Simulation summary

Compound, Space group, System, experimental value, Theory, Remark, Result
Zr4HfC2N3, "I4/mmm, No. 139", -, -, SevenNet-0 (machine-learned potential), -, elastic constant C44 98.69 GPa; Poisson's ratio (Hill average) 0.286; longitudinal speed of sound in a polycrystal 7.060 km/s; transverse speed of sound in a polycrystal 3.864 km/s; elastic Debye temperature 552.5 K
ScGa2AlO6, "R3, No. 146", -, -, r2SCAN, -, lowest optical phonon at the zone centre (negative if imaginary) 190.5 cm⁻¹
PtPdSe3S, "P2_1, No. 4", -1.5% uniaxial strain along [010], -, rev-vdW-DF2, -, "energy relative to the unstrained cell 1.853 meV/atom; uniaxial stress, positive in tension -1.782 GPa"
SiPd, "P6_3/mmc, No. 194", -, SiPd (Pnma): volume = 14.51 Å³/atom (diffraction), PBEsol, -, volume 15.4 Å³/atom
Ga3V3As8, "P-6, No. 174", -, -, LDA, -, density of states within about 0.4 eV of the Fermi level 0.526 states/eV per atom; largest spin moment on one atom 0.000 μB
TaS2, -, nanosheet, -, PET-OMat-S (machine-learned potential), -, lowest optical phonon at the zone centre (negative if imaginary) 228.5 cm⁻¹
GeZrO3, P4mm, -, -, mBJ, -, theoretical band gap 2.19 eV
Ga3P2Sb, I-4m2, -, -, RPBE, -, shear modulus (Hill average) 39.01 GPa; Young's modulus (Hill average) 96.05 GPa; elastic constant C11 119.2 GPa; elastic constant C12 19.14 GPa; elastic constant C13 40.49 GPa
ScAu2, P6/mmm, at 3 GPa, -, WC, -, density of states within about 0.2 eV of the Fermi level 0.786 states/eV per atom; mean Fermi velocity 4.117 10⁵ m/s
Co3Pt2Pd, "P4/mmm, No. 123", -, -, PBEsol, -, lattice constant a 2.650 Å; lattice constant c 10.97 Å; density 14.52 g/cm³; mean distance to the nearest neighbour 2.616 Å; shortest distance from Co to its first shell of neighbours 2.613 Å; longest distance from Co to its first shell of neighbours 2.650 Å
ordered Al1.5Ga0.5O3, "R3, No. 146", +1% biaxial strain in the (0001) plane, "Al1.5Ga0.5O3 (alloy, R-3c): band gap = 7.88 eV (film, XPS energy-loss onset)", HSE06@PBE, -, theoretical smallest direct gap 6.414 eV
ordered In0.8Al0.2P, "R3m, No. 160", -2% biaxial strain in the (0001) plane, -, PBE, -, lattice constant a 4.062 Å; lattice constant c 51.40 Å; density 4.348 g/cm³; mean distance to the nearest neighbour 2.489 Å; shortest distance from In to its first shell of neighbours 2.528 Å; longest distance from In to its first shell of neighbours 2.584 Å
Lu2V3Ge4, "P2_1/c, No. 14", -, -, PBE, -, magnetic moment 0.00 μB/atom
SnPbO3, "Amm2, No. 38", -, -, GLLB-SC, -, hole mass (harmonic mean over directions) 1.021 m_e
MgPbCSe, R3m, -, -, LDA, -, formation energy 0.64 eV/atom
zinc-blende Si0.5Ge0.5, "F-43m, No. 216", -, -, optB88-vdW, -, formation energy 0.05 eV/atom
Th2S3-type Ti2O3, "Pnma, No. 62", -, Ti2O3 (R-3c): volume = 10.44 Å³/atom (diffraction), MACE-MPA-0 (machine-learned potential), -, volume 9.1 Å³/atom
ordered Sn0.5Ge0.5, "P6_3mc, No. 186", -, -, PBEsol, doubtful: it includes the strain energy of another functional's geometry, energy relative to the P2/c structure -49.62 meV/atom
TaNbAs2, Imm2, "+1% biaxial strain in the (001) plane, other dimensions held", -, r2SCAN, -, lowest optical phonon at the zone centre (negative if imaginary) 128.8 cm⁻¹
Cu6RuPdN2, "P4/mmm, No. 123", -, -, SevenNet-l3i5 (machine-learned potential), -, shear modulus (Hill average) 50.31 GPa; Young's modulus (Hill average) 138.8 GPa; elastic constant C11 278.6 GPa; elastic constant C12 156.4 GPa; elastic constant C13 145.9 GPa; elastic constant C33 271.6 GPa
ordered Mg0.75Zn0.25O, "Pm-3m, No. 221", "+1% uniaxial strain along [110], other dimensions held", -, PBE, -, static dielectric constant 14.4
Mo2SSe2Te, "Pm, No. 6", -, -, HSE06@PBE, -, theoretical smallest direct gap 1.397 eV
ordered In0.5Al0.5P, "P-4m2, No. 115", +1.6% biaxial strain in the (001) plane, -, GFN1-xTB (tight binding), without LO-TO splitting, highest zone-center phonon 355 cm-1
Sr2ZrTiO6, "Fm-3m, No. 225", -, -, PBEsol, -, volume 12.9 Å³/atom